Simulation summary

BaMn2P2 [I4/mmm, tetragonal] | B3LYP (remark: in its own antiferromagnetic order) | magnetic moment per atom 0.00 μ_B/atom
siderite (FeCO3) [R-3c] | DFT-LDA | m_spin(Fe) 3.23 μ_B [expt.: ordered moment = 5 μB (calcite type, for Fe, neutron diffraction)]
BaPd(IO3)4 [P1, triclinic], on the r2SCAN structure | G0W0@HSE06 | calculated energy gap 4.94 eV [expt.: band gap = 1.97 eV (UV-vis diffuse reflectance)]
O'3-NaNiO2 [C2/m] | r²SCANh | m_spin(Ni) 0.90 μ_B [expt.: ordered moment = 1 μB (monoclinic Jahn-Teller distorted layered structure, powder, for Ni, neutron diffraction)]
Li2Pd3B [P4_332, cubic] | vdW-DF2 | atomic volume 14.2 Å^3/atom [expt.: volume = 12.83 Å³/atom (diffraction)]
alpha-SnSe [Pnma, orthorhombic] | DFT-LDA (remark: of the electrons alone, at long wavelengths) | index of refraction 5.10 | n_max − n_min 0.772 [expt.: refractive index = 3.9 (orthorhombic distorted rock salt, 300 K)]
Ag2PdO2 [Immm, orthorhombic], on the r2SCAN structure | G0W0@r²SCAN, plus r²SCAN's shift by spin-orbit coupling | calculated minimum direct energy gap 1.71 eV
CdSb-type ZnSb | AM05 | longitudinal velocity of sound 3.83 km s⁻¹ | speed of sound (shear) 2.20 km s⁻¹ | θ_D 252 K [expt.: longitudinal speed of sound = 3.912 km/s (300 K, Hill average of the ultrasonic elastic constants of Balazyuk et al.), transverse speed of sound = 2.25 km/s (at room temperature, from ultrasonic elastic constants), Debye temperature = 248 K (orthorhombic ZnSb, single crystal, calorimetric, heat capacity)]